[DFT-PBEsol] KAgGeCl6 in F-43m: effective mass of electrons = 0.52 mₑ
[hybrid DFT (HSE06)] AlBAs2 in No. 115, -3% biaxial strain in the (100) plane: theoretical direct gap Eg,dir = 0.739 eV
[optB86b-vdW] PtSi2 in No. 225 (remark: doubtful): avg. Fermi velocity vF = 6.717 10⁵ m/s
[DFT (r2SCAN)] ZnNi2Si2 in No. 139: cell volume per atom = 13 Å³ per atom
[HSE06+D3(BJ)] Mo2O2Br7Cl in No. 1 (remark: doubtful): reciprocal of the direction-averaged inverse hole effective mass = 1.262 mₑ
[DFT (LDA)] KBaSb in No. 194: cell volume per atom = 36 Å³ per atom
[r²SCAN+D3(BJ)] Ca2LaC2 in No. 166: heat of formation = 0.3 eV per atom
[SOGGA11] Ca2RhPdZn in No. 8: cell volume per atom = 22 Å³ per atom
[DFT-PBEsol] SrCaCl4 in No. 123: highest zone-center phonon frequency of the computed cell = 222.0 cm^-1
[MACE-MPA-0 (machine-learned potential)] 8H-SiC in No. 186: cell volume per atom = 11 Å³ per atom [experimental value: volume = 10.34 Å³/atom (8-layer polytype, diffraction)]
[optB88-vdW] TiWS2Te2 in No. 187, -2% uniaxial strain along [11-20]: largest single-site spin moment (m_max) = 0.116 μB
[rev-vdW-DF2] ZrAu2Al in No. 194 (remark: doubtful: it includes the strain energy of another functional's geometry): heat of formation = -0.6 eV per atom